Simulation summary

| compound | symmetry | case | method | bulk modulus [GPa] | observed |
|---|---|---|---|---|---|
| NiGa | Pm-3m | on the lattice of RuGa | PBEsol | 90 | - |
| cubic perovskite MgKF$_{3}$ | - | - | PBEsol | 73 | bulk modulus 75.1 GPa (adiabatic) |
| Al$_{2}$PtIr | No. 123 | - | PBEsol | 222 | - |
| CuPd3 | Pm-3m | - | MEAM (force field) | 185 | - |
| B1 PbTe | - | - | PBE | 40 | bulk modulus 45.6 GPa (rock salt, 0 K, ultrasonic wave velocity in single crystal) |
| Al$_{3}$P$_{2}$N | No. 156 | - | PBEsol | 102 | - |
| ordered Hf$_{0.5}$Ti$_{0.5}$N | No. 123 | - | PET-OMAD-S (machine-learned potential) | 275 | - |
| Heusler HfCu2Al | Fm-3m | - | LDA | 160 | - |
| delafossite AgInO2 | R-3m | at 4 GPa | PBEsol | 143 | - |
| B2 RuAl | Pm-3m | at 6 GPa | PBEsol | 246 | RuAl (Pm-3m) at ambient pressure: bulk modulus 208 GPa |
| NbVCO | No. 156 | - | PBEsol | 268 | - |
| Al | Fm-3m | - | AM05 | 86 | bulk modulus 75.5 GPa (293 K, 99.99% purity) |
| D022 Al$_{3}$Nb | - | - | PBEsol | 134 | - |
| rock-salt CaS | No. 225 | - | PBE | 57 | bulk modulus 64 GPa (high-pressure equation of state) |
| CdTe | - | 3 GPa | PBEsol | 55 | CdTe (F-43m) at ambient pressure: bulk modulus 42.9 GPa |
| Pb$_{3}$SrTe$_{4}$ | No. 221 | - | PBEsol | 42 | - |
| Janus SnSSe | - | biaxially strained by +1% in the (0001) plane | PBE+D3(BJ) | 34 | - |
| hcp Lu | - | - | r²SCAN | 47 | bulk modulus 47.6 GPa (hcp, 300 K) |
| BaSr2Al3Si3H3 | R3 | - | PET-OMAD-S (machine-learned potential) | 51 | - |
| CuAgCoMo | No. 216 | - | EAM (force field) | 138 | - |
| Sc$_{3}$LaAs$_{4}$ | No. 221 | - | optB88-vdW | 77 | - |
| GeSi7 | R3m | - | PBEsol | 91 | - |
| AlRu$_{2}$Mo$_{3}$ | No. 123 | - | PET-OMat-S (machine-learned potential) | 227 | - |
| HfSiO | P4/nmm | - | PBEsol | 191 | - |
| ZnCSe3 | R-3c | - | MACE-MPA-0+D3(BJ) (machine-learned potential) | 48 | - |
| hexagonal Li$_{3}$P | - | - | PBEsol | 42 | bulk modulus 30 GPa (hexagonal Na3As-type, powder, 300 K, XRD pressure-volume data) |
| ZnTe | - | - | PBEsol | 51 | bulk modulus 51 GPa (cubic ZnS type, mean cation polyhedral modulus, equals crystal's by symmetry) |
| TiNbMoC2 | R3m | - | PET-OMat-S (machine-learned potential) | 225 | - |
| AlTi$_{3}$Ge | No. 221 | - | PET-OMAD-S (machine-learned potential) | 92 | - |
| ZnSe | - | -2% [111] uniaxial strain | PBEsol | 69 | unstrained ZnSe (F-43m): bulk modulus 62.4 GPa |
| GaYN$_{2}$ | No. 115 | - | PBEsol | 138 | - |
| Cd$_{3}$BaO$_{4}$ | No. 221 | - | PBEsol | 112 | - |